Computed values

Experimentally, SrZnO2 (Pnma) has a band gap of 3.95 eV (nanostructure, optical absorption edge).
Task: estimate the DD-RSH-CAM with spin-orbit coupling result for SrZnO2 (Pnma).
Answer: theoretical E_gap 5.30 eV

Q: What does r2SCAN meta-GGA give for W₂N (ditungsten nitride) (P6₃/mmc)?
A: The incompressibility is 375 GPa.

Task: estimate the r2SCAN+rVV10 result for CsCrO3Cl (P21/c).
Answer: Wulff-shape surface energy Σγ_hkl A_hkl/ΣA_hkl 0.20 J/m2, relative area of the most exposed facet family in the Wulff construction 31 %, flatness of the equilibrium crystal habit 1.22, Wulff shape elongation 1.33, Wadell sphericity of the Wulff polyhedron 0.90 and energy of formation of a 5 nm nanocrystal -1.908 eV/atom

Task: estimate the r2SCAN meta-GGA result for a (031)-oriented surface of YPdGe (Imm2) (remark: on the Y3Pd2Ge side of (031), nearest to Pd).
Answer: kinetic barrier to dissociative adsorption of H₂ gas with the r2SCAN meta-GGA 0.03 eV

Task: estimate the r2SCAN+rVV10 result for MnW17Se36 (Amm2).
Answer: elastic shear modulus 35 GPa and elastic modulus 86 GPa

Task: estimate the r2SCAN meta-GGA result for AgTi2(PO4)3 (R-3c).
Answer: ΔHf -2.58 eV/atom

Q: What does r2SCAN meta-GGA give for NbMoSi₄ (P2)?
A: The average energy of a set of vacancies is 1.86 eV.

Q: What does the study of doping limits (r2SCAN+rVV10, against HSE06's band edges) give for ordered ZnSn₀.₅Si₀.₅P₂ (I4̄)?
A: The p-type pinning level E_pin − E_VBM is 0.05 eV and the n-type Fermi-level limit below EC is 0.35 eV.

Task: estimate the r2SCAN meta-GGA result for a (111)-oriented surface of Mg₇Ta₁₆AsO₄₈ (Fmmm).
Answer: E_surf 1.36 J/m2

Task: estimate the r2SCAN meta-GGA result for the (001) surface of Pd5PbSe2 (I4/mmm).
Answer: E_surf 0.09 J/m2

Q: What does HSE06 hybrid DFT give for Ba₄PdTaO₈ (Cmmm)?
A: The theoretical min. direct gap is 2.56 eV.

Q: What does r2SCAN+rVV10 give for Sr₂F₅ (R3̄m)?
A: The ΔHf is -3.62 eV/atom.

Q: What does r2SCAN meta-GGA give for a neutral Ba vacancy in BaAg2Ge2 (I4/mmm)?
A: The change in total supercell magnetisation on introducing a vacancy is 0.00 μ_B.

Task: estimate the r2SCAN meta-GGA result for V₃Cr₃C (Fd3̄m).
Answer: volume per atom 11.4 Å3/atom

Q: What does r2SCAN meta-GGA give for a neutral Mo vacancy in V3MoO6 (R3) (Mo-rich)?
A: The formation enthalpy is 1.36 eV.

Task: estimate the r2SCAN meta-GGA result for La₂MgBi₂ (I4/mmm).
Answer: average energy of a set of vacancies 1.04 eV